tetragonal Fe4Co3Pd in I4/mmm, (100) facet, d_slab = 7.7 Å
functional: HISS
calculated band-gap energy: 0.00 eV

monoclinic In3GaTe2Se2 in Pm, isolated sheet, 1 ML
functional: rVV10
calculated band-gap energy: 1.04 eV

cubic IrGe2 in Fm-3m, (110) facet, d_slab = 16.7 Å
functional: HSE06
calculated band-gap energy: 0.00 eV

tetragonal Hf5Bi4 in I4/m, (001) facet, d_slab = 7.6 Å
functional: r²SCAN
calculated band-gap energy: 0.00 eV

MgHg2Zn2Se5 in I-4m2, (100) surface, 6.2 Å film
functional: HSE06
calculated band-gap energy: 2.01 eV

cubic Pd2ZnIn in Fm-3m, (110) facet, d_slab = 11.1 Å
functional: r2SCAN-L
calculated band-gap energy: 0.00 eV

tetragonal HfCuGe2 in P4/nmm, (101) facet, d_slab = 6.9 Å
functional: r2SCAN+SOC
calculated band-gap energy: 0.00 eV
experiment: bulk HfCuGe2 (P4/nmm): band gap 0 eV (a metal, no gap)

monoclinic Ba4PbAt4 in C2/m, (110) facet, d_slab = 9.6 Å
functional: PBEsol
calculated band-gap energy: 0.50 eV